Formula	Space group	Case	Method	Cell volume per atom [Å³/atom]	experiment
gamma-TiCu	-	-	HSE06 hybrid DFT	14.2	volume 14.22 Å³/atom (diffraction)
Mn₅Fe₂Co₇	P4/mmm	-	PET-OMat-S (machine-learned potential)	11.6	-
S	I4/mmm	at 3 GPa	HSE06+D3(BJ)	19.3	S (Fddd) at ambient pressure: volume 25.76 Å³/atom (298 K, diffraction)
hafnium dioxide	P4₂/nmc	-	DFT (PBEsol)	10.9	HfO2 (P21/c): volume 11.53 Å³/atom (diffraction)
Pb₃SnHg₂Te₆	P3m1	-	AM05	31.3	-
Hg₇S₂Te₅	R3m	at p = 1.5 GPa	BEEF-vdW	33.8	-
Ni₄V₂Ge₅	Ibam	uniaxial strain ∥ [100]: -1%	PET-MAD-S 1.6 (machine-learned potential)	13.7	-
SiGe	P-6m2	+1.5% biaxial strain in the (10-10) plane	HSE06 hybrid DFT	21.8	-